Relaxed structures from a DFT study of interstitial Co in MgAl2O4 (Fd-3m)

They can include metastable forms and reference structures, such as a clean host or a free molecule. Learned potentials proposed many of the starting structures, and made any amorphous part.

A periodic cell (Al24CoMg12O48, charge +3), relaxed in r2SCAN with forces of up to 0.12 eV/Å left:
85
Lattice="-8.0847 -4.0424 4.0424 -4.0424 4.0424 8.0847 -4.0424 8.0847 -4.0424" pbc="T T T"
Al -2.036 4.054 -2.021
Al -4.037 6.101 -2.006
Al -6.047 8.113 -2.002
O -5.929 6.199 -1.935
O -9.953 3.987 -0.115
O -4.159 6.229 -0.101
O -6.047 7.993 -0.107
Al -2.074 2.039 0.018
Al -8.063 3.979 -0.012
Al -6.016 6.069 -0.003
O -4.002 1.874 0.137
O -6.199 4.197 0.086
O -7.95 6.208 0.106
Co -7.932 8.17 0.079
Mg -7.069 0.993 1.009
Mg -11.1 5.062 1.031
Mg -7.68 9.925 1.822
O -10.232 1.943 1.898
O -2.163 1.928 1.904
O -7.979 4.184 1.868
O -6.169 5.946 1.902
Al -4.054 2.048 2.001
Al -6.066 4.051 2.007
Al -8.056 6.057 2.043
O -8.145 8.023 1.999
Al -10.123 8.058 2.038
O -8.197 -0.121 2.149
O -5.955 2.131 2.129
O -4.16 3.913 2.138
O -12.255 3.966 2.141
O -9.954 6.192 2.122
O -3.944 0.11 2.172
Mg -5.242 -1.223 2.85
Mg -9.076 3.033 3.021
Mg -5.084 7.124 2.991
O -8.208 -1.934 3.92
O -10.047 -0.111 3.927
O -5.942 3.898 3.928
O -8.158 6.22 3.907
O -9.936 7.997 3.901
Al -8.185 -0.028 4.036
Al -6.098 2.033 4.009
O -4.136 2.003 3.96
Al -4.054 4.096 4.004
Al -10.084 6.067 4.037
O -7.958 10.016 4.003
O -5.92 0.099 4.149
O -7.946 1.849 4.133
Al -12.099 4.086 4.058
O -10.184 4.165 4.133
O -11.986 5.976 4.144
Al -8.061 8.085 4.11
O -6.174 8.215 4.17
Mg -7.074 5.055 5.017
Mg -11.075 9.094 5.038
Mg -11.148 1.03 5.054
O -7.942 0.082 5.907
O -6.101 1.896 5.946
O -3.963 3.966 5.927
O -11.992 4.163 5.942
O -10.188 5.958 5.941
Al -10.104 4.04 6.031
Al -12.099 6.062 6.049
Al -14.102 8.074 6.036
O -7.985 8.242 5.963
Al -8.087 2 6.051
O -9.986 2.119 6.15
O -8.178 3.907 6.135
O -5.987 6.15 6.193
O -13.96 6.21 6.205
O -12.209 8.028 6.183
Mg -9.107 -1.034 7.074
Mg -9.108 7.089 7.073
Mg -5.237 3.144 7.196
Al -10.145 1.992 8.022
O -8.194 2.128 7.978
O -9.994 3.901 7.982
Al -8.136 4.04 7.997
O -12.199 6.17 7.981
Al -14.082 6.084 8.112
O -10.247 0.091 8.157
O -12.086 1.902 8.176
O -6.301 4.184 8.277
O -10.353 1.81 9.904
Al -12.2 2.007 10.08

A periodic cell (Al24CoMg12O48, charge +3, atomic moments summing to 2 μB), relaxed in r2SCAN with forces of up to 0.13 eV/Å left:
85
Lattice="-8.0847 -4.0424 4.0424 -4.0424 4.0424 8.0847 -4.0424 8.0847 -4.0424" pbc="T T T"
Al -2.025 4.045 -2.021
Al -4.016 6.089 -2.01
Al -6.002 8.104 -2.013
O -5.914 6.194 -1.937
O -9.939 3.982 -0.123
O -4.114 6.193 -0.114
O -5.908 7.976 -0.111
Al -2.063 2.044 0.025
Al -8.052 3.958 -0.023
Al -5.973 6.049 -0.01
O -6.191 4.187 0.083
O -7.924 6.222 0.097
Co -7.798 8.194 0.098
O -4 1.873 0.153
Mg -7.077 0.99 1.013
Mg -11.092 5.059 1.014
O -10.222 1.931 1.877
O -2.161 1.916 1.921
O -7.979 4.186 1.854
O -6.16 5.943 1.895
Mg -7.72 9.961 1.853
Al -4.056 2.046 2.01
Al -6.065 4.048 2.008
Al -8.055 6.055 2.027
O -8.161 8.036 1.95
O -8.21 -0.127 2.134
O -5.961 2.129 2.135
O -12.217 3.945 2.112
O -4.156 3.907 2.146
O -9.955 6.199 2.104
O -3.938 0.112 2.223
Mg -5.294 -1.175 2.927
Mg -9.091 3.039 3.005
Mg -5.074 7.121 2.988
O -8.22 -1.953 3.921
O -10.026 -0.118 3.929
O -5.946 3.896 3.925
O -8.158 6.227 3.886
O -9.934 8.001 3.886
Al -8.132 -0.022 4.037
Al -6.146 2.024 4.01
O -4.157 1.994 3.975
Al -12.082 4.071 4.048
Al -4.062 4.106 4.012
Al -10.086 6.07 4.027
O -7.965 10.011 3.987
O -6.164 0.09 4.134
O -10.179 4.171 4.127
O -11.976 5.975 4.133
Al -8.066 8.085 4.119
O -7.995 1.893 4.15
O -6.184 8.206 4.154
Mg -7.082 5.057 5.008
Mg -11.078 9.098 5.036
Mg -11.118 1.012 5.064
O -7.989 0.106 5.948
O -6.106 1.896 5.941
O -3.972 3.976 5.936
O -11.983 4.161 5.94
O -10.181 5.964 5.934
Al -10.105 4.048 6.032
Al -12.101 6.055 6.033
Al -14.096 8.082 6.037
O -7.98 8.233 5.96
Al -6.131 -0.024 6.062
Al -8.116 2.007 6.055
O -8.182 3.919 6.14
O -10.003 2.136 6.17
O -5.996 6.141 6.193
O -13.972 6.208 6.19
O -12.202 8.014 6.175
Mg -9.118 -1.034 7.092
Mg -9.098 7.081 7.074
Mg -5.259 3.151 7.2
Al -10.144 2.004 8.042
O -8.196 2.141 7.985
O -9.989 3.913 7.993
Al -8.138 4.044 7.991
O -12.199 6.157 7.966
Al -14.08 6.072 8.097
O -10.256 0.096 8.17
O -12.085 1.907 8.188
O -6.311 4.182 8.291
O -10.339 1.823 9.924
Al -12.203 2.005 10.09

A periodic cell (Al24CoMg12O48, charge +3, atomic moments summing to 3.9 μB), relaxed in r2SCAN with forces of up to 0.20 eV/Å left:
85
Lattice="-8.0847 -4.0424 4.0424 -4.0424 4.0424 8.0847 -4.0424 8.0847 -4.0424" pbc="T T T"
Al -2.028 4.052 -2.026
Al -4.024 6.089 -2.027
O -5.935 6.21 -1.92
O -9.957 3.975 -0.123
O -4.137 6.201 -0.116
O -5.935 7.999 -0.106
Al -2.07 2.061 0.012
Al -8.068 3.998 -0.022
Al -5.983 5.977 -0.015
O -3.994 1.895 0.14
O -6.183 4.152 0.086
O -7.942 6.133 0.094
Co -7.667 8.218 0.126
Mg -7.083 1 1.007
Mg -11.097 5.066 1.008
O -10.231 1.939 1.883
O -2.161 1.917 1.921
O -7.973 4.169 1.869
O -6.164 5.944 1.879
Mg -7.754 9.976 1.878
Al -1.972 0.03 1.97
Al -4.063 2.048 1.999
Al -6.071 4.033 2.016
Al -8.067 6.038 2.033
O -8.163 8.033 2.017
O -8.206 -0.119 2.138
O -3.942 0.112 2.121
O -5.959 2.121 2.138
O -4.163 3.913 2.141
O -12.236 3.951 2.12
O -9.959 6.189 2.113
Mg -5.251 -1.159 2.907
Mg -9.078 3.026 3.011
Mg -5.077 7.114 2.996
O -8.222 -1.937 3.92
O -10.024 -0.106 3.926
O -5.953 3.902 3.928
O -8.161 6.211 3.897
O -9.951 7.992 3.901
Al -8.123 -0.017 4.037
Al -6.13 2.024 4.012
O -4.152 2.029 3.979
Al -12.039 4.061 4.041
Al -4.062 4.091 4.011
Al -10.084 6.07 4.034
O -7.981 10.025 4.004
O -6.11 0.089 4.143
O -10.17 4.161 4.132
O -11.986 5.954 4.129
Al -8.07 8.079 4.088
O -7.976 1.887 4.156
O -6.184 8.217 4.153
Mg -7.086 5.051 5.024
Mg -11.089 9.094 5.039
Mg -11.123 1.015 5.064
O -7.974 0.104 5.945
O -6.089 1.897 5.945
O -3.973 3.988 5.94
O -11.993 4.151 5.928
O -10.195 5.952 5.932
O -7.99 8.24 5.947
Al -10.099 4.044 6.048
Al -12.112 6.054 6.038
Al -14.103 8.083 6.037
Al -6.117 -0.029 6.071
Al -8.108 2.01 6.064
O -10 2.131 6.17
O -8.181 3.917 6.164
O -13.992 6.2 6.184
O -5.992 6.157 6.186
O -12.212 8.005 6.168
Mg -9.11 -1.026 7.088
Mg -9.097 7.069 7.054
Mg -5.263 3.167 7.186
Al -10.147 2.002 8.045
O -8.197 2.138 7.988
O -10.003 3.912 7.991
Al -8.146 4.049 8.043
O -12.208 6.171 7.965
Al -14.082 6.081 8.099
O -10.253 0.096 8.171
O -12.084 1.901 8.187
O -6.297 4.205 8.261
O -10.332 1.83 9.931
Al -12.196 2.011 10.087

A periodic cell (Al24CoMg12O48, charge +1, atomic moments summing to 2 μB), relaxed in r2SCAN:
85
Lattice="-8.0847 -4.0424 4.0424 -4.0424 4.0424 8.0847 -4.0424 8.0847 -4.0424" pbc="T T T"
Al -4.027 6.081 -2.035
O -5.923 6.175 -1.969
Al -6.041 8.104 -2.013
O -5.865 7.931 -0.164
O -9.969 3.962 -0.12
O -4.112 6.161 -0.139
Al -2.057 2.053 0.017
Al -8.063 4.051 -0.018
Al -6.012 6.057 -0.024
O -3.972 1.93 0.115
O -6.168 4.168 0.09
O -7.965 5.985 0.083
Co -7.789 8.25 0.148
Mg -7.077 1.009 1.004
Mg -11.098 5.062 1.001
Mg -7.693 9.876 1.781
O -3.969 0.115 1.948
O -10.215 1.926 1.88
O -2.159 1.933 1.916
O -7.976 4.16 1.89
O -6.177 5.953 1.888
Al -4.062 2.047 2.006
Al -6.074 4.056 2.003
Al -8.074 6.054 2.02
Al -10.143 8.053 2.04
O -8.197 -0.112 2.132
O -5.972 2.141 2.126
O -12.212 3.929 2.08
O -4.169 3.944 2.12
O -9.983 6.174 2.122
O -8.21 7.982 2.149
Mg -5.181 -1.111 2.938
Mg -9.092 3.036 3.019
Mg -5.079 7.103 2.989
O -8.21 -1.928 3.921
O -10.003 -0.103 3.922
O -4.195 2.163 3.931
O -5.979 3.94 3.92
O -8.186 6.172 3.925
O -9.986 7.969 3.932
Al -8.102 -0.007 4.044
Al -6.113 2.043 4.012
Al -12.11 4.044 4.035
Al -4.071 4.074 4.002
Al -10.099 6.053 4.039
O -7.954 10.004 3.998
O -6.173 0.104 4.149
O -10.196 4.149 4.145
O -11.991 5.953 4.141
Al -8.077 8.056 4.06
O -7.982 1.91 4.168
O -6.165 8.205 4.154
Mg -7.093 5.049 5.047
Mg -11.103 9.09 5.039
Mg -11.116 1.012 5.05
O -3.953 4.005 5.949
O -11.993 4.151 5.948
O -10.198 5.95 5.947
O -7.972 8.221 5.929
O -7.982 0.109 5.964
O -6.098 1.905 5.957
Al -12.111 6.057 6.046
Al -8.101 2.016 6.075
Al -10.107 4.041 6.055
Al -14.103 8.09 6.051
O -10.001 2.127 6.174
O -8.187 3.92 6.186
O -13.976 6.207 6.193
O -5.973 6.159 6.181
O -12.215 7.997 6.161
Mg -9.118 -1.036 7.102
Mg -9.1 7.094 7.054
Mg -5.21 3.141 7.198
O -8.2 2.132 7.984
O -10.01 3.915 7.983
O -12.202 6.189 7.972
Al -10.137 2.008 8.056
Al -8.129 4.057 8.1
Al -14.079 6.081 8.096
O -10.243 0.111 8.182
O -12.069 1.902 8.195
O -6.252 4.214 8.248
O -10.3 1.856 9.958
Al -12.175 2.013 10.095
Al -14.146 4.048 10.094

A periodic cell (Al24CoMg12O48, charge -1), relaxed in r2SCAN with forces of up to 0.22 eV/Å left:
85
Lattice="-8.0847 -4.0424 4.0424 -4.0424 4.0424 8.0847 -4.0424 8.0847 -4.0424" pbc="T T T"
Al -4.012 6.066 -2.054
O -5.905 6.168 -1.96
O -5.865 7.95 -0.173
O -9.963 3.956 -0.095
O -4.103 6.167 -0.145
Al -2.058 1.976 -0.034
Al -8.05 4.062 -0.005
Al -6.034 6.08 -0.05
O -3.941 1.88 0.09
O -6.13 4.197 0.059
O -7.935 5.939 0.102
Mg -7.077 1 1.016
Mg -11.08 5.144 0.972
Mg -6.822 9.025 1.079
O -3.864 0.025 1.793
O -2.108 1.854 1.837
Al -1.975 -0.019 1.94
O -10.195 1.908 1.893
Al -5.989 4.115 1.943
O -7.936 4.175 1.918
O -6.115 5.976 1.875
O -6.006 2.274 1.982
Al -8.059 6.072 2.022
O -8.192 -0.125 2.146
Al -4.05 1.919 2.104
O -12.172 3.935 2.083
O -4.121 3.934 2.132
O -9.966 6.12 2.231
O -8.051 7.921 2.179
Mg -5.006 -0.988 3.011
Mg -9.144 3.08 2.984
Mg -5.025 7.063 3.045
Al -6.36 2.237 3.842
O -8.289 -1.989 3.902
O -10.028 -0.14 3.909
O -3.67 2.224 3.931
O -5.933 3.989 3.904
Al -12.089 4.04 4.005
Al -3.964 4.031 4.042
O -8.166 6.164 3.968
O -9.98 7.963 3.953
Al -8.044 8.076 4.035
Al -8.14 -0.1 4.076
O -8.094 1.877 4.127
Al -10.075 6.052 4.076
O -7.939 9.986 4.127
O -10.212 4.149 4.173
O -12.011 5.958 4.16
O -6.121 8.207 4.155
O -6.36 -0.399 4.319
Co -4.936 0.865 4.414
Mg -11.104 0.994 5.04
Mg -11.117 9.125 5.021
Mg -7.075 5.042 5.075
O -3.913 4.144 5.948
O -12.032 4.169 5.95
O -7.953 8.194 5.936
O -8.121 0.079 5.999
O -10.208 5.956 5.965
Al -6.214 -0.049 6.142
O -6.364 1.897 6.092
Al -8.172 1.984 6.097
O -8.238 3.922 6.147
Al -10.128 4.039 6.076
Al -12.095 6.092 6.073
O -5.966 6.177 6.137
Al -14.122 8.116 6.074
O -10.049 2.142 6.184
O -13.971 6.214 6.211
O -12.199 8.001 6.176
Mg -5.04 2.958 6.992
Mg -9.213 -1.082 7.117
Mg -9.067 7.074 7.072
O -8.249 2.135 7.986
O -10.018 3.94 7.969
Al -8.07 4.023 8.042
O -12.201 6.198 7.985
Al -10.116 2.044 8.118
O -6.157 4.112 8.103
Al -14.115 6.083 8.089
O -10.151 0.182 8.224
O -12.011 1.909 8.209
O -10.224 1.927 10.02
Al -12.134 2 10.115
Al -14.133 4.034 10.097

A periodic cell (Al24CoMg12O48, charge -1, atomic moments summing to 1.8 μB), relaxed in r2SCAN with forces of up to 0.20 eV/Å left:
85
Lattice="-8.0847 -4.0424 4.0424 -4.0424 4.0424 8.0847 -4.0424 8.0847 -4.0424" pbc="T T T"
Al -4.015 6.068 -2.06
O -5.918 6.183 -1.977
O -4.109 6.17 -0.154
O -5.878 7.958 -0.193
Al -2.042 1.966 -0.079
O -9.975 3.956 -0.101
Al -6.054 6.103 -0.085
Al -8.066 4.076 -0.023
O -6.143 4.236 0.018
O -3.916 1.889 0.06
O -7.962 5.975 0.096
Mg -7.078 0.996 0.981
Mg -11.092 5.145 0.962
Mg -6.804 9.014 1.071
O -2.064 1.859 1.775
O -6.13 6.013 1.829
Al -1.974 -0.006 1.93
O -3.899 0.104 1.873
O -10.194 1.908 1.888
O -5.939 2.306 1.851
O -7.929 4.169 1.889
Al -5.953 4.169 1.878
Al -3.97 2.009 2.011
Al -8.072 6.07 2.02
O -8.181 -0.118 2.135
O -12.17 3.935 2.082
O -4.083 3.969 2.083
Al -10.354 7.901 2.187
O -8.112 7.937 2.169
O -9.977 6.045 2.278
Mg -9.159 3.091 2.974
Mg -5.031 7.048 3.043
Mg -5.077 -0.909 3.087
Al -6.41 2.279 3.608
O -3.531 2.232 3.823
O -5.939 4.048 3.785
O -8.294 -2.014 3.865
O -10.018 -0.144 3.883
Al -12.091 4.03 4.011
Al -3.954 4.026 4.019
O -8.141 6.147 3.957
O -9.988 7.859 4.03
Al -8.06 8.065 4.04
Al -8.137 -0.114 4.088
O -8.098 1.895 4.142
Al -10.058 6 4.12
O -6.132 8.202 4.141
O -7.941 9.98 4.134
O -10.208 4.12 4.196
O -12.016 5.933 4.174
O -6.389 -0.472 4.422
Co -5.022 1.194 4.773
Mg -11.049 1.028 5.01
Mg -11.109 9.112 5.004
Mg -7.056 5.016 5.051
O -3.926 4.132 5.926
O -7.95 8.192 5.936
O -8.186 0.043 6.022
O -12.032 4.148 5.955
O -10.198 5.914 5.994
Al -8.125 1.957 6.13
Al -10.11 4.01 6.088
Al -12.094 6.077 6.079
O -5.96 6.171 6.106
O -10.019 2.139 6.203
O -8.188 3.892 6.162
O -13.975 6.209 6.209
O -12.199 7.994 6.173
O -6.329 1.681 6.344
Mg -5.047 2.949 7.008
Mg -9.074 7.079 7.066
Mg -9.276 -1.115 7.16
O -8.255 2.156 8.032
O -10 3.943 7.971
O -12.211 6.199 7.981
Al -10.104 2.049 8.135
Al -8.074 4.026 8.074
O -6.175 4.095 8.114
Al -14.122 6.081 8.084
O -10.139 0.208 8.248
O -12 1.911 8.201
O -10.228 1.947 10.044
Al -10.078 0.042 10.119
Al -12.129 1.999 10.096
Al -14.127 4.033 10.084

A periodic cell (Al24CoMg12O48, atomic moments summing to 1 μB), relaxed in r2SCAN with forces of up to 0.11 eV/Å left:
85
Lattice="-8.0847 -4.0424 4.0424 -4.0424 4.0424 8.0847 -4.0424 8.0847 -4.0424" pbc="T T T"
Al -4.027 6.048 -2.055
O -5.931 6.167 -1.957
O -5.892 7.942 -0.176
Al -2.023 1.979 -0.054
O -9.971 3.939 -0.097
Al -6.046 6.075 -0.062
O -4.118 6.153 -0.146
Al -8.064 4.05 -0.013
O -3.92 1.892 0.073
O -6.142 4.189 0.053
O -7.958 5.949 0.108
Mg -7.078 0.988 0.976
Mg -11.118 5.07 0.976
Mg -6.801 8.987 1.102
O -2.069 1.866 1.808
O -3.921 0.111 1.889
O -10.206 1.892 1.885
O -7.926 4.149 1.91
Al -5.977 4.14 1.908
O -6.136 5.995 1.854
Al -1.987 -0.016 1.959
Al -3.968 2.016 2
O -5.953 2.22 1.984
Al -8.072 6.058 2.019
O -8.177 -0.111 2.139
O -12.192 3.911 2.097
O -4.112 3.947 2.101
Al -10.29 7.947 2.136
O -9.998 6.093 2.195
O -8.141 7.929 2.157
Mg -9.176 3.079 2.965
Mg -5.022 7.043 3.046
Mg -5.041 -0.975 3.069
Al -6.437 2.328 3.713
O -3.614 2.204 3.844
O -5.945 4.049 3.842
O -8.236 -1.966 3.897
O -10.012 -0.139 3.896
O -8.177 6.147 3.938
Al -12.1 4.02 4.017
Al -3.959 4.036 4.034
O -10.003 7.899 3.98
Al -8.07 8.064 4.035
Al -8.136 -0.079 4.071
O -8.096 1.904 4.133
Al -10.086 6.017 4.082
O -6.142 8.188 4.135
O -7.954 9.972 4.131
O -10.215 4.129 4.175
O -12.016 5.932 4.164
O -6.312 -0.184 4.299
Co -4.97 1.262 4.698
Mg -11.073 1.012 5.023
Mg -11.115 9.096 5.03
Mg -7.077 5.059 5.071
O -3.921 4.139 5.938
O -7.958 8.178 5.929
O -8.127 0.053 5.991
O -12.03 4.145 5.952
O -10.201 5.922 5.972
Al -8.133 1.967 6.12
Al -10.108 4.016 6.075
Al -12.095 6.071 6.076
O -5.942 6.171 6.134
Al -14.12 8.107 6.076
O -6.302 1.752 6.178
O -10.016 2.131 6.191
O -8.188 3.895 6.156
O -13.977 6.202 6.208
O -12.203 7.983 6.18
Mg -5.044 2.962 7.017
Mg -9.211 -1.092 7.134
Mg -9.076 7.069 7.058
O -8.223 2.14 8.01
O -9.991 3.935 7.968
O -12.209 6.186 7.983
Al -10.095 2.038 8.121
Al -8.074 4.026 8.073
O -6.17 4.107 8.137
Al -14.127 6.066 8.082
O -10.147 0.18 8.231
O -11.991 1.91 8.206
O -10.212 1.931 10.032
Al -12.114 2.007 10.105
Al -14.133 4.031 10.086

A periodic cell (Al24CoMg12O48, charge +2, atomic moments summing to 2.9 μB), relaxed in r2SCAN with forces of up to 0.12 eV/Å left:
85
Lattice="-8.0847 -4.0424 4.0424 -4.0424 4.0424 8.0847 -4.0424 8.0847 -4.0424" pbc="T T T"
Al -4.021 6.083 -2.03
O -5.921 6.185 -1.956
Al -6.02 8.103 -2.035
O -9.963 3.971 -0.125
O -4.122 6.18 -0.128
O -5.902 7.955 -0.143
Al -2.063 2.057 0.017
Al -8.066 4.039 -0.024
Al -5.993 6.028 -0.027
O -3.984 1.911 0.13
O -6.177 4.168 0.084
O -7.959 6.065 0.081
Co -7.752 8.221 0.127
Mg -7.083 1.01 1.003
Mg -11.095 5.062 1.008
Mg -7.735 9.943 1.844
O -10.219 1.933 1.882
O -2.162 1.925 1.919
O -7.977 4.167 1.878
O -6.173 5.95 1.883
O -3.962 0.108 2.034
Al -4.062 2.052 1.999
Al -6.073 4.048 2.005
Al -8.069 6.043 2.031
Al -10.149 8.055 2.041
O -8.197 -0.116 2.135
O -5.966 2.134 2.132
O -12.22 3.939 2.099
O -4.168 3.929 2.13
O -9.968 6.184 2.118
O -8.176 8.012 2.082
Mg -5.23 -1.148 2.907
Mg -9.086 3.033 3.018
Mg -5.077 7.107 2.991
O -8.211 -1.933 3.922
O -10.012 -0.105 3.924
O -5.966 3.921 3.923
O -8.172 6.191 3.911
O -9.963 7.979 3.916
Al -8.111 -0.014 4.039
Al -6.121 2.041 4.012
O -4.169 2.094 3.957
Al -12.092 4.057 4.043
Al -4.066 4.076 4.006
Al -10.093 6.059 4.039
O -7.964 10.015 4
O -6.123 0.098 4.147
O -10.186 4.155 4.141
O -11.988 5.959 4.137
Al -8.067 8.067 4.068
O -7.975 1.895 4.163
O -6.17 8.21 4.154
Mg -7.09 5.049 5.04
Mg -11.092 9.087 5.038
Mg -11.12 1.014 5.055
O -3.967 3.991 5.946
O -11.993 4.153 5.943
O -10.194 5.953 5.942
O -7.976 8.228 5.935
O -7.972 0.107 5.951
O -6.089 1.902 5.954
Al -12.11 6.057 6.043
Al -14.106 8.082 6.041
Al -8.105 2.016 6.074
Al -10.103 4.043 6.053
O -10 2.128 6.17
O -8.184 3.918 6.182
O -13.986 6.201 6.187
O -5.982 6.157 6.186
O -12.218 8.004 6.163
Mg -9.113 -1.031 7.092
Mg -9.097 7.085 7.056
Mg -5.24 3.156 7.204
Al -10.145 2.002 8.046
O -8.199 2.13 7.99
O -10.009 3.911 7.992
O -12.206 6.188 7.966
Al -8.14 4.048 8.089
Al -14.079 6.083 8.098
O -10.25 0.1 8.173
O -12.079 1.897 8.19
O -6.277 4.211 8.262
O -10.325 1.835 9.936
Al -12.189 2.01 10.09
Al -14.149 4.05 10.098

A periodic cell (Al24CoMg12O48, charge +4, atomic moments summing to 1 μB), relaxed in r2SCAN with forces of up to 0.11 eV/Å left:
85
Lattice="-8.0847 -4.0424 4.0424 -4.0424 4.0424 8.0847 -4.0424 8.0847 -4.0424" pbc="T T T"
Al -2.039 4.063 -2.005
Al -4.05 6.101 -2.017
O -6.017 6.212 -1.926
O -9.96 3.936 -0.1
O -4.186 6.248 -0.109
O -6.213 7.986 -0.115
Al -2.073 2.057 0.015
Al -8.069 3.947 0.016
Al -6.024 6.059 0.029
O -4 1.887 0.14
O -6.203 4.198 0.092
O -7.975 6.167 0.094
Mg -7.043 0.97 1.036
Mg -11.088 5.076 0.992
Mg -7.648 9.886 1.791
O -10.252 1.943 1.899
O -2.18 1.936 1.913
O -7.973 4.166 1.875
O -6.173 5.942 1.906
O -8.154 7.986 1.909
Al -2.005 0.07 2.028
Al -4.066 2.064 2
Al -6.064 4.046 2.019
Al -8.063 6.028 2.039
Al -10.125 8.022 2.01
O -3.975 0.106 2.131
O -5.956 2.149 2.132
O -9.949 6.156 2.125
Mg -4.482 -1.794 2.249
O -8.222 -0.084 2.163
O -4.156 3.927 2.163
O -12.275 3.969 2.151
Mg -9.063 3.004 3.014
Mg -5.086 7.122 3.002
O -9.878 7.94 3.847
O -8.233 -1.917 3.94
O -10.062 -0.094 3.941
O -4.153 1.926 3.945
O -5.927 3.894 3.947
O -8.129 6.204 3.899
Al -8.192 -0.025 4.04
Co -4.043 0.004 4.041
Al -6.105 2.033 4.009
Al -12.024 4.075 4.04
Al -4.06 4.144 4.023
Al -10.056 6.036 4.023
O -7.979 9.992 3.992
O -7.943 1.843 4.147
O -10.153 4.144 4.139
O -11.981 5.967 4.141
Al -8.038 8.062 4.129
O -5.914 0.105 4.153
O -6.181 8.217 4.167
Mg -10.944 8.979 4.948
Mg -7.055 5.052 5.036
Mg -11.151 1.046 5.067
O -7.939 0.08 5.929
O -3.949 3.956 5.923
O -11.992 4.133 5.917
O -10.193 5.965 5.927
O -6.112 1.88 5.964
Al -10.09 4.029 6.043
Al -12.1 6.017 6.045
O -8.015 8.249 5.968
Al -8.079 1.991 6.055
O -9.962 2.107 6.182
O -8.156 3.885 6.155
O -13.936 6.223 6.19
O -5.979 6.169 6.196
O -12.222 8.178 6.2
Mg -9.126 -1.027 7.089
Mg -9.117 7.082 7.087
Mg -5.228 3.155 7.176
O -9.99 3.916 7.956
Al -8.134 4.073 7.994
O -12.179 6.155 7.956
Al -10.173 2.015 8.053
O -8.193 2.142 8.131
Al -14.084 6.076 8.113
O -10.255 0.113 8.181
O -12.077 1.937 8.209
O -6.294 4.194 8.276
O -10.321 1.868 9.976
Al -10.107 0.003 10.104
Al -12.156 2.075 10.121

A periodic cell (Al24CoMg12O48, charge +4, atomic moments summing to 2.9 μB), relaxed in r2SCAN with forces of up to 0.13 eV/Å left:
85
Lattice="-8.0847 -4.0424 4.0424 -4.0424 4.0424 8.0847 -4.0424 8.0847 -4.0424" pbc="T T T"
Al -5.991 8.118 -2.055
Al -2.028 4.05 -2.014
Al -4.016 6.094 -2.01
O -5.931 6.221 -1.897
O -9.938 3.982 -0.123
O -4.126 6.212 -0.104
O -5.925 8.023 -0.08
Al -2.069 2.053 0.017
Al -8.059 3.918 -0.024
Al -5.958 5.989 0.001
O -6.198 4.165 0.085
O -7.92 6.261 0.106
Co -7.692 8.188 0.101
O -4.003 1.864 0.157
Mg -7.079 0.98 1.012
Mg -11.09 5.064 1.013
O -7.974 4.182 1.848
O -10.232 1.938 1.88
O -2.165 1.908 1.922
O -6.157 5.938 1.886
O -8.133 8.04 1.915
Mg -7.745 9.981 1.879
Al -4.058 2.047 2.005
Al -6.066 4.028 2.015
Al -8.058 6.045 2.036
O -8.215 -0.124 2.14
O -5.955 2.112 2.142
O -12.228 3.952 2.127
O -9.946 6.204 2.104
O -4.155 3.9 2.157
O -3.92 0.107 2.265
Mg -5.311 -1.171 2.931
Mg -9.082 3.03 3.002
Mg -5.081 7.135 2.99
O -8.228 -1.956 3.922
O -10.036 -0.117 3.934
O -5.931 3.88 3.928
O -8.152 6.239 3.884
O -9.927 8.007 3.879
Al -8.141 -0.025 4.038
O -4.136 1.92 3.986
Al -6.152 2.006 4.012
Al -12.026 4.074 4.042
Al -4.062 4.15 4.011
Al -10.082 6.076 4.026
O -7.983 10.02 3.999
O -6.166 0.08 4.139
O -7.992 1.886 4.149
O -10.162 4.173 4.118
O -11.98 5.97 4.123
Al -8.072 8.089 4.148
O -6.201 8.212 4.158
Mg -7.076 5.057 4.998
Mg -11.079 9.106 5.038
Mg -11.118 1.015 5.072
O -7.992 0.105 5.948
O -6.094 1.889 5.933
O -3.978 3.978 5.923
O -11.988 4.158 5.923
O -10.186 5.962 5.925
Al -8.123 2.002 6.048
Al -10.104 4.049 6.027
Al -12.108 6.052 6.026
Al -14.097 8.081 6.033
O -7.994 8.244 5.978
Al -6.143 -0.025 6.058
O -8.179 3.916 6.121
O -10.005 2.142 6.17
O -6.003 6.145 6.192
O -13.984 6.204 6.186
O -12.201 8.011 6.176
Mg -9.121 -1.027 7.089
Mg -9.1 7.063 7.071
Mg -5.274 3.167 7.18
Al -8.141 4.047 7.95
Al -10.143 2.011 8.043
O -8.193 2.148 7.98
O -9.984 3.917 7.986
O -12.207 6.136 7.962
Al -14.086 6.07 8.097
O -10.264 0.098 8.166
O -12.09 1.93 8.188
O -6.323 4.182 8.283
O -10.34 1.823 9.921
Al -12.205 2.016 10.092
